Compound	Space group	System	Method	Remark	Result	lab value
CuAu-ordered Ga2SbAs	P-4m2	-	PBEsol	-	highest zone-center phonon frequency of the computed cell 240.2 1/cm; alloy formation enthalpy from the F4̄3m parent compounds GaAs and GaSb 31.09 meV/atom	-
EuIn₂As₂	P6₃/mmc, No. 194	neutral indium interstitial (Inᵢ), 30-atom cell	PBEsol	-	total spin moment ms of the cell 41.49 μ_B; largest on-site spin moment 6.739 μ_B	-
Mg7ZnO8	Cmmm	neutral Mg vacancy (site 3 of 4), 64-atom cell	r2SCAN	-	average nearest-neighbor outward relaxation at the defect site 0.159 Å; largest displacement magnitude among host-lattice atoms 0.186 Å	-
Sn2HfGeN4	Cm	In substituting for Ge, 1 in 4	PBE	-	ΔE_sub 1.39 eV	-
CoPtGe₂(100)	Pmn2₁, No. 31	7.2 Å film	PBE	-	average nearest-neighbor distance 2.377 Å; slab thickness d between the centres of the outermost atoms 5.546 Å; smallest interatomic separation 2.328 Å	-
ordered Cd₀.₅Hg₀.₅Se₀.₅Te₀.₅(112̄0)	P3m1, No. 156	11.4 Å film	PBE	-	electron affinity 4.39 eV	-
rock-salt TiC	Fm-3m	(001) surface, 12.9 Å film	PBE	-	workfunction 4.53 eV	work function 3.8 eV ((001) face, experiment quoted from Oshima et al.)
YGaAlN₃	Cm, No. 8	-	LDA	-	mean atomic volume 12.5 A^3/atom	-
MoVS₂Se₂	P3m1, No. 156	antimony atom occupying a selenium lattice site (Sb_Se) (next to 3 Mo), 1 in 8	PBE+D3(BJ)	-	a 3.220 Å; c 12.09 Å; mean distance between the dopant and its 3 nearest neighbours 2.787 Å; change in cell volume per atom -0.032 %	-
GaAl7	R-3m	(11-20) surface, 5.5 Å film	r²SCAN+D3(BJ)-ATM	doubtful: it includes the strain energy of another functional's geometry	surface energy σ 1.12 J/m²	-
half-Heusler hafnium nickel tin	F4̄3m, No. 216	antimony atom occupying a tin lattice site (Sb_Sn), 1 in 8	PET-OMat-S (machine-learned potential)	-	ΔE_sub -0.14 eV	-
Ru₂CoNi	Pmmm, No. 47	-	SevenNet-l3i5 (machine-learned potential)	-	bulk modulus B0 247 GPa	-
BaZnF4	Cmc21	-	B3LYP	-	calculated band gap 7.33 eV	-
ordered BiSbSe₁.₅Te₁.₅	Cm, No. 8	freestanding sheet, 1 layer	HSE06@PBE	doubtful	ionization energy 5.86 eV	-
ordered Sc₀.₈Al₀.₂N	C2/m, No. 12	-	PET-OMat-S (machine-learned potential)	-	bulk modulus B0 199 GPa	-
BN (boron nitride)	P6̄m2, No. 187	freestanding sheet, 2 layers	rev-vdW-DF2	doubtful	electron affinity 1.65 eV	BN (cubic, F-43m): electron affinity -0.3 eV
SrGeTeS₆(112̄0)	P312, No. 149	12.7 Å film	PBE	doubtful: the cells may differ in a second way, such as a distortion that only some of them made, so their differences needn't come from the stated change	ionization energy 6.34 eV	-
ordered W₀.₈Mo₀.₂N	Amm2, No. 38	-	r2SCAN	-	heat of formation -0.21 eV/atom	-
HfSSe	-	sheet	HSEsol	-	calculated band gap 1.35 eV	-
ScYO₃	R3c, No. 161	neutral scandium vacancy (V_Sc), 30-atom cell	PBEsol	-	total spin moment ms of the cell 2.999 μ_B; largest on-site spin moment 0.473 μ_B	-
ordered Si₂.₂₅Ge₀.₇₅N₄	P1, No. 1	neutral nitrogen vacancy (V_N) (site 6 of 16), 28-atom cell	revTPSS	doubtful: the moment doesn't fit the electron count, so bands are partly filled on this k-mesh	total spin moment ms of the cell 0.500 μ_B; largest on-site spin moment 0.084 μ_B	-
RbInTe₂	I4/mcm, No. 140	-	HSE06@PBE	-	calculated Eg (direct) 2.113 eV	-
PdSn₄	Ccce, No. 68	-	WC	-	electronic DOS in a window of about ±0.4 eV centered on the Fermi energy 0.396 states/eV per atom	-
tetragonal hafnium oxide	-	yttrium atom occupying a hafnium lattice site (Y_Hf), 1 in 8	PBEsol	-	total spin moment ms of the cell 0.989 μ_B; largest on-site spin moment 0.067 μ_B	-
La₂Zr₂O₇ (lanthanum zirconate)	Fd3̄m, No. 227	-	PW91	doubtful: it includes the strain energy of another functional's geometry	heat of formation -3.62 eV/atom	formation enthalpy -4102 kJ/mol (powder, 298 K, high-temperature oxide melt drop solution calorimetry)
NiAs-type chromium monotelluride(112̄0)	-	10.1 Å film	HSE06	doubtful: this k-mesh is coarse for a metal	workfunction 4.23 eV	-
Mg₂ZnPd(110)	Fm3̄m, No. 225	9.1 Å film	PBE	-	surface energy σ 0.89 J/m²	-
α-tin selenide	-	freestanding sheet, 3 layers	r2SCAN	-	electron affinity 3.58 eV	SnSe (orthorhombic (GeS-type, Pnma)): electron affinity 4.03 eV ((100) face, photoemission plus optical absorption)
ordered ZrGe₀.₅Si₀.₅O₄	I4̄, No. 82	neutral germanium-on-zirconium antisite (Ge_Zr) (site 2 of 2), 24-atom cell, from the pure elements	SevenNet-l3i5 (machine-learned potential)	-	E_form 8.00 eV	-
KSbS₂(001)	C2/c, No. 15	14.6 Å film	PBE0@PBE	-	calculated band gap 2.77 eV	bulk KSbS2 (C2/c): band gap 1.67 eV (polycrystal, 300 K, database entry flagged as not calculated)
ordered Ga₀.₂₅In₀.₇₅As(112̄0)	R3m, No. 160	8.6 Å film	PBE	-	electron affinity 4.08 eV	-
CaMgRh4O8	F-43m	-	LDA	-	heat of formation -1.61 eV/atom	-